Computed values

compound, symmetry, functional, estimated Stokes shift of the Ce³⁺ emission [eV], estimated PL linewidth of each Ce(III) doublet component at room temperature [meV]
Sr₂H₂Te, I4/mmm, an estimate of Ce³⁺'s light (r2SCAN+U ΔSCF and a learned potential's force constants), 0.17, 190
calcium magnesium sulfide CaMgS₂, R-3m, an estimate of Ce³⁺'s light (PBEsol ΔSCF and a learned potential's force constants), 0.18, 169
La₂Si₃O₉, P-1, an estimate of Ce³⁺'s light (r2SCAN+U ΔSCF and a learned potential's force constants), 0.41, 265
elpasolite Rb2NaYF6, Fm-3m, an estimate of Ce³⁺'s light (r2SCAN+U ΔSCF and a learned potential's force constants), 0.20, 180
CsGdMgS3, Cmcm, an estimate of Ce³⁺'s light (PBEsol ΔSCF and a learned potential's force constants), 0.16, 158
strontium gallium sulfide Sr₈Ga₁₆S₃₁, P1, an estimate of Ce³⁺'s light (PBEsol ΔSCF and a learned potential's force constants), 0.27, 205
langasite-type La₃Ga₅HfO₁₄, -, an estimate of Ce³⁺'s light (PBEsol ΔSCF and a learned potential's force constants), 0.29, 215
strontium gallium tantalum oxide Sr₂GaTaO₆, I4/m, an estimate of Ce³⁺'s light (r2SCAN+U ΔSCF and a learned potential's force constants), 0.32, 232
Y₆Al₂SiS₁₄, P3, an estimate of Ce³⁺'s light (r2SCAN+U ΔSCF and a learned potential's force constants), 0.26, 199
Ba3ZnB5O10(PO4), Pmn21, an estimate of Ce³⁺'s light (r2SCAN+U ΔSCF and a learned potential's force constants), 0.15, 159
Sr3Al2P4, C2/c, an estimate of Ce³⁺'s light (r2SCAN+U ΔSCF and a learned potential's force constants), 0.16, 155
Sr4Al6O12S, I-43m, an estimate of Ce³⁺'s light (r2SCAN+U ΔSCF and a learned potential's force constants), 0.16, 158
YAlGeO5, Pbam, an estimate of Ce³⁺'s light (r2SCAN+U ΔSCF and a learned potential's force constants), 0.25, 216
TlLaP₂S₆, P2₁/c, an estimate of Ce³⁺'s light (r2SCAN+U ΔSCF and a learned potential's force constants), 0.21, 179
tetragonal YPO₄, -, an estimate of Ce³⁺'s light (r2SCAN+U ΔSCF and a learned potential's force constants), 0.09, 134
rhombohedral GdOF, -, an estimate of Ce³⁺'s light (r2SCAN+U ΔSCF and a learned potential's force constants), 0.32, 241
CaAl₂Se₂S₂, Cccm, an estimate of Ce³⁺'s light (r2SCAN+U ΔSCF and a learned potential's force constants), 0.08, 109
kukharenkoite-(La) (Ba₂La(CO₃)₃F), -, an estimate of Ce³⁺'s light (r2SCAN+U ΔSCF and a learned potential's force constants), 0.44, 262
lanthanum gallium zirconium oxide La₃Ga₅ZrO₁₄, P321, an estimate of Ce³⁺'s light (r2SCAN+U ΔSCF and a learned potential's force constants), 0.34, 233
GdHO, F-43m, an estimate of Ce³⁺'s light (PBEsol ΔSCF and a learned potential's force constants), 0.24, 265
rubidium gadolinium bromide Rb₃GdBr₆, C2, an estimate of Ce³⁺'s light (r2SCAN+U ΔSCF and a learned potential's force constants), 0.10, 119
yttrium zirconium oxide Y₂ZrO₅, P2₁/c, an estimate of Ce³⁺'s light (PBEsol ΔSCF and a learned potential's force constants), 0.24, 214
BaSi(PO₄)₂, C2/m, an estimate of Ce³⁺'s light (PBEsol ΔSCF and a learned potential's force constants), 0.07, 107
calcium zirconium oxide Ca₂ZrO₄, Pbam, an estimate of Ce³⁺'s light (PBEsol ΔSCF and a learned potential's force constants), 0.30, 235